Computed values

According to r2SCAN, Ca4NiO6 [R-3c] has a volume of 12.0 Å³ per atom.
At the HSE06 level, a (010) slab of lithium gold sulfide (Li$_{3}$AuS$_{2}$) [Ibam] (terminated by Li over S, from the bulk band edges) shows an ionization potential of 4.47 eV.
At the r2SCAN with HSE06 band edges level, O on P's site in Hg2Ge2AsP3 [C2] (site 4c at 0.25 0.24 0.28, in the growth that favours it most) shows a formation energy with Fermi level in mid gap of 1.64 eV.
At the r2SCAN level, a (0001) slab of eitelite Na$_{2}$Mg(CO$_{3}$)$_{2}$ (terminated by Na over CO$_{3}$, from the bulk band edges) shows an electron affinity of -0.14 eV.
According to r2SCAN with HSE06 band edges, Eu on K's site in K2Sn(NH2)6 [R-3] (in equilibrium with the phases into which the crystal would decompose) (remark: further charges may be stable) has a formation energy with Fermi level in mid gap of -0.38 eV.
At the r2SCAN level, a (110) slab of ullmannite-type BiIrSe (terminated by Bi over BiIrSe) shows a tensile surface stress averaged over directions of 0.4 N/m.
According to r2SCAN, a (001) slab of Ti-Ag-In compound Ti$_{4}$AgIn$_{5}$ [P4/mmm] (terminated by Ag over In and, on the other side, terminated by In over Ti, In and Ti) has a mean surface energy of 0.94 J/m² and a mean tensile surface stress averaged over directions of 0.4 N/m.
At the HSE06 level, the point defect N$_{\mathrm{i}}$ in calcium thiocyanate [C2/c] shows a transition level above valence band (+1/0) of 1.43 eV, a transition level below conduction band (+1/0) of 3.16 eV, a transition level above valence band (0/-1) of 2.34 eV, a transition level below conduction band (0/-1) of 2.26 eV, a transition level above valence band (-1/-2) of 2.68 eV and a transition level below conduction band (-1/-2) of 1.91 eV.
According to r2SCAN with HSE06 band edges, the point defect F$_{\mathrm{O}}$ in SrBiO$_{2}$Br [Cmcm] (in the growth limit that most favours this defect) (remark: further charges may be stable) has a formation energy with Fermi level in mid gap of 0.50 eV.
At the HSE06 level, Li on Zn's site in YZnPO [R-3m] shows a transition level above valence band (0/-1) of 0.02 eV and a transition level below conduction band (0/-1) of 2.02 eV.
At the HSE06 level, a (11$\bar{1}$) slab of CsSb$_{2}$F$_{7}$ [C2/c] (terminated by F over F, from the bulk band edges) shows an electron affinity of 1.94 eV.
At the r2SCAN level, the Nb_Si–Si_Nb double antisite in niobium silicide (Nb$_{3}$Si$_{2}$) [P4/mbm] (charge: 0) shows an energy to exchange two nearby atoms of 4.29 eV.
At the r2SCAN level, a (001) slab of zirconium vanadium germanide (ZrVGe) [I4/mmm] (terminated by Zr over Ge) shows a surface energy of 1.84 J/m².
At the r2SCAN level, tristrontium tungstate [C2/m] shows a computed least direct gap with spin-orbit coupling of 3.58 eV.
At the HSE06 level, a random alloy of Cu2ZnSn0.5Ge0.5S4 [Pmn21] shows a computed band gap of 1.47 eV. As measured, undoped Cu2ZnSn0.5Ge0.5S4 (alloy, I-4) has a band gap of 1.94 eV (UV-vis diffuse reflectance).
According to r2SCAN, a dilute Ga solute in B2 RuAl [Pm-3m] (remark: it replaces Al; with a chemical potential of -1.42 eV for the replaced atom) has a heat of solution from its element of -0.70 eV.
At the HSE06 level, a (001) slab of ordered Mg$_{0.5}$Cd$_{0.5}$Te$_{0.25}$Se$_{0.75}$ [C2] (terminated by a half layer of Cd over Se, from the bulk band edges) shows an electron affinity of 4.28 eV.
At the r2SCAN+rVV10 level, Y(OH)2I [P21/m] shows a layer electron affinity of 3.07 eV, a layer thickness between outermost nuclei of 6.14 Å, a layer spacing in the crystal of 7.15 Å and a shortest contact between layers of 2.93 Å.
At the r2SCAN+rVV10 level, Li$_{2}$C$_{2}$N$_{8}$·2H$_{2}$O [P$\bar{1}$] shows a layer thickness between outermost nuclei of 6.93 Å, a layer spacing in the crystal of 7.34 Å and a shortest contact between layers of 1.76 Å.
According to r2SCAN with HSE06 band edges, the point defect Vac$_{\mathrm{H}}$ in strontium magnesium hydride (Sr$_{2}$MgH$_{6}$) [P$\bar{3}$m1] has a unpaired electrons (charge +1) of 0.00, a unpaired electrons (charge 0) of 1 and a unpaired electrons (charge -1) of 0.00.
According to r2SCAN with HSE06 band edges, the point defect H$_{\mathrm{i}}$ in SnTe$_{3}$O$_{8}$ [Ia$\bar{3}$] (in the growth limit that most favours this defect) has a formation energy with Fermi level in mid gap of 0.13 eV.
According to r2SCAN+rVV10, a (010) slab of barium arsenide (Ba$_{3}$As$_{14}$) [P2$_{1}$/c] (terminated by a half layer of BaAs$_{2}$ over As, As, As, Ba, As, 2 As, 2 As, As, Ba, As, As, As and BaAs$_{2}$) has a tensile surface stress averaged over directions of 0.0 N/m.
At the r2SCAN with HSE06 band edges level, the point defect H$_{\mathrm{i}}$ in Na$_{2}$Li(NH$_{2}$)$_{3}$ [P4$_{2}$/m] (Δμ from equilibrium with the host's decomposition products) shows a formation energy with Fermi level in mid gap of -0.13 eV.
At the HSE06 level, C on Sb's site in Ga4AlSb5 [R3m] (site 3a at 0 0 0.85) shows a transition level above valence band (0/-1) of 0.02 eV and a transition level below conduction band (0/-1) of 0.94 eV.
According to HSE06, the Sc$_{\mathrm{Hf}}$–Sr$_{\mathrm{Hf}}$ center in ordered Hf$_{0.5}$Zr$_{0.5}$O$_{2}$ [Pc] (long-range-ordered alloy) (remark: the host may rearrange around Sc_Hf–Sr_Hf(+1)) has a transition level above valence band (+1/0) of 0.66 eV and a transition level below conduction band (+1/0) of 4.92 eV.
At the r2SCAN level, interstitial C diffusion in lanthanum sesquioxide [P$\bar{3}$m1] (hexagonal, q = -2) shows a migration barrier (within the (0 0 1) plane) of 1.96 eV and a upper bound on the migration barrier (in all three dimensions) of 2.44 eV.
At the r2SCAN with HSE06 band edges level, the point defect W$_{\mathrm{Si}}$ in sinoite (disilicon dinitride oxide) shows a transition level above valence band (-2/-3) of 5.98 eV and a transition level below conduction band (-2/-3) of 0.62 eV.
At the r2SCAN level, a (010) slab of tricopper silicide [Pmmn] (terminated by CuSi over 2 Cu and, on the other side, terminated by 2 Cu over CuSi) shows a mean surface energy of 1.51 J/m² and a mean tensile surface stress averaged over directions of 0.9 N/m.
At the r2SCAN with HSE06 band edges level, the point defect Ni$_{\mathrm{Ca}}$ in antiperovskite Ca$_{3}$SnO (remark: further charges may be stable) shows a transition level above valence band (-1/-2) of 0.02 eV and a transition level below conduction band (-1/-2) of 0.35 eV.
According to HSE06, a (10$\bar{1}$1) slab of α-diiron trioxide [R$\bar{3}$c] (terminated by O over Fe, from the bulk band edges) has an ionization potential of 7.60 eV. As measured, Fe2O3 (hematite (alpha, corundum type), R-3c) has an ionisation energy of 6.6 eV (film, photoelectron spectroscopy).
At the r2SCAN+U+rVV10 level, Fe$_{2}$PdBr$_{6}$Cl$_{2}$ [P$\bar{3}$] shows a site moments (Fe) of 3.74 μB, a site moments (Pd) of -0.96 μB, a site moments (Br) of 0.04 μB and a site moments (Cl) of 0.18 μB.
According to HSE06, the (110) surface of Sr4RhTaO8 [Cmmm] (ending in half a plane of Rh over Sr, from the bulk band edges) has an ionization potential of 3.82 eV.